Compound; Space group; System; Method; Remark; Result; measured
Na4Li7Cu3SnTe9; No. 20; (100) surface plane; r²SCAN; -; surface formation energy 0.23 J m⁻²; -
Li4Fe4CoAs5; P4/n; -; r²SCAN; the magnetic order is undecided; magnetic moment 0.00 μB/atom; -
NbRu; No. 166; no spin; r²SCAN; -; theoretical band gap 0.00 eV; -
CdSb4Se4; No. 164; -; r2SCAN+rVV10; -; magnetic moment 0.00 μB/atom; -
MgAlPO; No. 3; -; r2SCAN+rVV10; -; formation energy per atom -1.78 eV per atom; -
Mn2Cu; I4/mmm; transition: Néel; r2SCAN linear response, Monte Carlo; -; Néel temperature from linear-response theory 1438 K; -
NiTh5N4; No. 63; -; r²SCAN; -; incompressibility 155 GPa; -
K8SrMgW4ReO20(AsO4); No. 1; no spin; HSE; -; "theoretical smallest direct gap 4.21 eV; calculated density 3.88 g/cc"; -
La3NiAlS7; P63; double counting: following, bands: pbesol, kelvin: 600; PBEsol+DMFT at 600 K with no U on the anions, paramagnetic; -; "DMFT gap in the paramagnetic phase 1.9 eV; largest persistent on-site moment along one axis in the paramagnetic DMFT solution 1.71 μ_B; largest single-axis instantaneous local moment from dynamical mean-field theory 1.81 μ_B"; -
LaCm3Co8; P-4m2; -; r²SCAN; -; "highest magnetic moment on any atom 7.02 μ_B; magnetisation μ0M 0.77 T; magnitude of the spin polarisation P at the Fermi energy 63 %; magnetic energy difference ΔE = E_other − EFM (lowest-energy other order) 12 meV per magnetic atom"; -
Ca3YTiNb3O12; No. 7; -; r²SCAN; -; "shear elastic modulus 74 GPa; Young's modulus (Y) 196 GPa"; -
TiIr2O7; No. 52; -; r2SCAN+rVV10; -; "highest magnetic moment on any atom 0.30 μ_B; magnetisation μ0M 0.00 T; magnitude of the spin polarisation P at the Fermi energy 0.00 %; magnetic energy difference ΔE = E_other − EFM (lowest-energy other order) -20 meV per magnetic atom"; -
Cr5C2Se; P1; -; r²SCAN; -; cell volume per atom 12.4 A^3/atom; -
Ti6IrCu; No. 12; -; r²SCAN; -; magnetic moment 0.38 μB/atom; -
FeIn2Se3S; No. 7; -; r2SCAN+rVV10; the magnetic order is undecided; "highest magnetic moment on any atom 3.27 μ_B; magnetisation μ0M 0.00 T; magnitude of the spin polarisation P at the Fermi energy 0.00 %"; -
Te2Se2O3; No. 1; -; r2SCAN+rVV10; -; "calculated density 5.14 g/cc; E_hull (compound itself excluded from the hull) 35 meV atom⁻¹; energy of cohesion 3.40 eV per atom"; -
FeTh2N4; No. 139; (112) surface plane; GGA-PBEsol; -; surface formation energy 1.48 J m⁻²; -
Mo3MnC2; No. 7; -; r²SCAN; -; formation energy per atom -0.10 eV per atom; -
Hf2Te; No. 164; -; r2SCAN+D4; -; "calculated density 11.38 g/cc; E_hull (compound itself excluded from the hull) 173 meV atom⁻¹; density of states at the Fermi level 0.37 per eV per atom"; -
antifluorite dimagnesium silicide; -; -; r2SCAN+rVV10; -; "shear elastic modulus 52 GPa; Young's modulus (Y) 120 GPa"; shear modulus 47.6 GPa (Voigt average from measured stiffnesses), Young's modulus 117 GPa
Ge2SiO6; No. 5; -; HSE; -; theoretical band gap 6.07 eV; -
VAs2O5; Cmc21; -; r2SCAN+U; -; cell volume per atom 14.7 A^3/atom; -
CoAlB; No. 74; no spin; r²SCAN; -; cell volume per atom 10.4 A^3/atom; -
rock-salt stannous sulfide; No. 225; -; r2SCAN+rVV10; -; cell volume per atom 24.1 A^3/atom; volume 24.39 Å³/atom (diffraction)
BaGe2Te3; No. 167; -; r2SCAN+rVV10; -; magnetic moment 0.00 μB/atom; -
Cs4LiMgFe2(CN)12; No. 166; -; r²SCAN; -; theoretical band gap 0.00 eV; -
AgNiPS4; P21/m; -; r2SCAN+rVV10; -; cell volume per atom 19.0 A^3/atom; -
BaGe2P2; No. 105; -; r²SCAN; -; cell volume per atom 25.1 A^3/atom; volume 24.66 Å³/atom (diffraction)
CsFeO2; No. 4; -; r²SCAN; -; "noncollinear (NCL) energy gain ΔE vs. the lowest collinear (CL) state 24.9 meV per magnetic atom; non-collinear energy gain ΔE at fixed cell and atomic positions 20.1 meV per magnetic atom; noncoplanar energy gain ΔE vs. the lowest collinear or coplanar spin arrangement 0.0 meV per magnetic atom; stabilisation energy of the lowest-energy order found (collinear or non-collinear) with respect to the candidate's own magnetic order 24.9 meV per magnetic atom; angle between the closest noncollinear magnetic moments 135 degrees; net magnetic moment per magnetic atom with unconstrained spin directions 0.00 μ_B"; -
ZnInAlAs2Te; Cm; light: sun, lifetime: 1, gap: HSE06, bands: semilocal; a photovoltaic cell's simulation (drift-diffusion, with HSE06's gap and AMSET on r2SCAN's bands); -; "solar cell efficiency 18.9 %; open-circuit voltage under solar illumination 0.93 V; short-circuit photocurrent normalised to incident solar power 251 mA/W; FF (solar illumination) 81 %"; -
ZrGe3; Pmma; -; r²SCAN; -; magnetic moment 0.00 μB/atom; -
CrAsS; No. 31; -; r²SCAN; -; formation energy per atom -0.59 eV per atom; -